When ordered Sr0.25Ca0.75TiO3 (No. 6) is calculated with HSE06 hybrid DFT, the atomic volume is 11.3 Å³ per atom.

When Na3PaO4 (I4/mmm) is calculated with HSE06 hybrid DFT, the atomic volume is 13.7 Å³ per atom.

We ran r2SCAN meta-GGA on MnCoP (No. 62) and found that its atomic volume is 11.3 Å³ per atom. Measurements on it find a volume of 11.64 Å³/atom (diffraction).

When tribarium silicate (No. 140) is calculated with r2SCAN meta-GGA, the atomic volume is 16.7 Å³ per atom. As measured, it has a volume of 16.62 Å³/atom (diffraction).